First-principles data

Calculations on orthorhombic Cu$_2$Al$_4$AsPSe$_4$ (C222) with r²SCAN yield a conduction-band effective mass of 0.27 m0.
With GGA-PBEsol, we obtain for the (001) facet of rock-salt NpAs (8.6 Å film) an E$_{vac}$ − E$_F$ of 3.66 eV.
With r²SCAN, we obtain for a Sc substitutional on Ca (Sc$_{Ca}$) in monoclinic CaCuF$_5$ (C2/c) (1 in 4) (remark: not the ground state) a total magnetic moment per cell of 7 μB and a largest single-site spin moment (m$_{max}$) of 1.174 μB.
Calculations on a two-dimensional (2D) nanosheet of lizardite (Mg$_3$H$_4$Si$_2$O$_9$) (P31m) (1 layer) with r2SCAN+D3(BJ) yield a cleaving energy of 0.63 J/m2.
With DD-RSH-CAM, we obtain for a Ru substitutional on Cu (Ru$_{Cu}$) in orthorhombic CuC$_2$N$_3$ (Cmcm) (1 in 6) a theoretical width of the largest electronic gap close to E$_F$ of 3.159 eV, a theoretical gap between the highest occupied and lowest unoccupied levels of 3.159 eV, a total magnetic moment per cell of 3 μB and a largest single-site spin moment (m$_{max}$) of 2.518 μB.
With r²SCAN, we obtain for the (110) surface of NiAlP (F-43m) (7.7 Å film) an average DOS within approximately ±0.2 eV of the Fermi level of 0.195 states/eV per atom.
Calculations on the (010) facet of monoclinic CoPS (P2$_1$/c) (5.3 Å film) with PET-OMat-S (machine-learned potential) yield a surface energy per unit area of 1.14 J/m2.
Calculations on a (11$\bar{2}$0)-oriented film of Ba$_2$PdGe (about 9 Å thick (on the ordered crystal's own axes), with Pt for the outermost Pd) with GAM yield an E$_{vac}$ − E$_F$ of 2.68 eV.
With r²SCAN, we obtain for the (001) facet of orthorhombic Na$_3$Ca$_2$BiO$_6$ (Fddd) (10.0 Å film) a surface energy per unit area of 1.06 J/m2.
With HSE, we obtain for the (110) facet of tetragonal Au$_2$GaSb (I$\bar{4}$2d) (6.4 Å film) (remark: doubtful: it includes the strain energy of another functional's geometry) a surface energy per unit area of 0.34 J/m2.
Calculations on the (010) facet of monoclinic Sr$_2$ScNbO$_6$ (P2$_1$/c) (5.7 Å film) with HSE yield an electron affinity (EA) of 1.29 eV.
With PET-OMat-S (machine-learned potential), we obtain for a neutral Zr-site vacancy (V$_{Zr}$) in rhombohedral HfZrGe$_2$ (R$\bar{3}$m) (28-atom cell, from the pure elements) an energy of formation of 3.66 eV.
With GGA-PBEsol, we obtain for Lu substituting for Nb (12-fold site) in Nb5Se4 (I4/m) (1 in 15) an energy of substitution of 0.32 eV.
With r2SCAN+rVV10+SOC, we obtain for the (10$\bar{1}$0) facet of hexagonal Ru$_4$Pt (P6$_3$/mmc) (4.7 Å film) an average DOS within approximately ±0.2 eV of the Fermi level of 1.234 states/eV per atom.
With DSH, we obtain for orthorhombic In$_2$Ga$_3$N$_5$ (Imm2) a theoretical width of the largest electronic gap close to E$_F$ of 1.878 eV and a theoretical gap between the highest occupied and lowest unoccupied levels of 1.878 eV. Measurements on In2Ga3N5 (alloy, P63mc) find a band gap of 2.05 eV (film, optical transmission).
Calculations on a Sn substitutional on Sb (Sn$_{Sb}$) in hexagonal CaCuSb (P6$_3$/mmc) (1 in 8) with GGA-PBEsol yield an energy of substitution of 0.69 eV.
Calculations on a neutral Ag interstitial (Ag$_{i}$) in rhombohedral AgSnBi (R$\bar{3}$m) (24-atom cell) with r2SCAN+SOC yield an average DOS within approximately ±0.4 eV of the Fermi level of 0.312 states/eV per atom.
Calculations on a Sn substitutional on Al (Sn$_{Al}$) in hexagonal La$_3$TiAlS$_7$ (P6$_3$) (1 in 4) with GGA-PBEsol yield an average DOS within approximately ±0.4 eV of the Fermi level of 0.329 states/eV per atom, a spin polarization P close to the Fermi level of 42.56 %, a total magnetic moment per cell of 7.371 μB and a largest single-site spin moment (m$_{max}$) of 1.005 μB.
Calculations on orthorhombic Sc$_2$S$_2$Se (Immm) with HSE12s yield a theoretical min. direct gap of 2.695 eV and a harmonic average of the effective mass of holes over crystal directions of 0.349 m0.
Calculations on the (10$\bar{1}$1) facet of rhombohedral Pt$_7$Ag$_6$ (R$\bar{3}$m) (4.5 Å film) with r2SCAN+SOC yield an E$_{vac}$ − E$_F$ of 4.79 eV.
Calculations on the neutral C interstitial (C$_{i}$) in tetragonal Y$_8$Ge$_5$Te (I$\bar{4}$) (28-atom cell) with rev-vdW-DF2 yield an average DOS within approximately ±0.4 eV of the Fermi level of 0.524 states/eV per atom.
Calculations on the (10-11) surface of Pt2Ag3 (R-3m) (7.2 Å film) with HSE (remark: doubtful: it includes the strain energy of another functional's geometry) yield a surface energy per unit area of 1.34 J/m2.
Calculations on tetragonal Ti$_3$FeIr$_2$ (P4/mmm) with PET-OMat-S (machine-learned potential) yield an atomic volume of 14.4 Å^3/atom.
Calculations on the (110) facet of tetragonal WIr (P4/mmm) (7.8 Å film) with r²SCAN yield an E$_{vac}$ − E$_F$ of 4.88 eV.
With HISS, we obtain for triclinic Sc$_3$Pt$_7$Si$_4$ (P$\bar{1}$) an average DOS within approximately ±0.4 eV of the Fermi level of 0.262 states/eV per atom.
With LDA, we obtain for monoclinic La$_2$Ir$_2$Pt$_4$Zn (C2/m) (remark: doubtful: it includes the strain energy of another functional's geometry) an excess enthalpy over a mechanical mixture of P$\bar{3}$m1 La$_2$Pt$_6$Zn and P$\bar{3}$m1 La$_2$Ir$_6$Zn of 52.64 meV per atom.
With r2SCAN+SOC, we obtain for the (100) surface of Pd5Au (C2/m) (11.3 Å film) a surface energy per unit area of 1.45 J/m2.
With vdW-DF-cx, we obtain for the (10$\bar{1}$0) facet of hexagonal ReO$_3$ (P6/mmm) (9.3 Å film) a theoretical band gap of 0.00 eV. In experiments on bulk ReO3 (Pm-3m), the band gap is 0 eV (metallic, no gap).
Calculations on trigonal ScU$_3$Co$_6$Ge$_2$ (P3m1) with GGA-PBEsol yield an atomic volume of 13.9 Å^3/atom.
With r²SCAN, we obtain for an In substitutional on Zn (In$_{Zn}$) in orthorhombic Cd$_2$Zn$_2$S$_3$Se (Amm2) (1 in 8) an energy of substitution of 1.42 eV.
Calculations on the (11$\bar{2}$0) facet of rhombohedral In$_5$Te$_2$SeS$_2$ (R$\bar{3}$m) (6.2 Å film) with GGA-PBEsol yield a surface energy per unit area of 0.34 J/m2.
Calculations on orthorhombic Ga$_5$AlSb$_6$ (Pmm2) with r²SCAN yield a lattice parameter a of 4.340 Å, a cell length b of 13.05 Å and a lattice parameter c of 6.130 Å.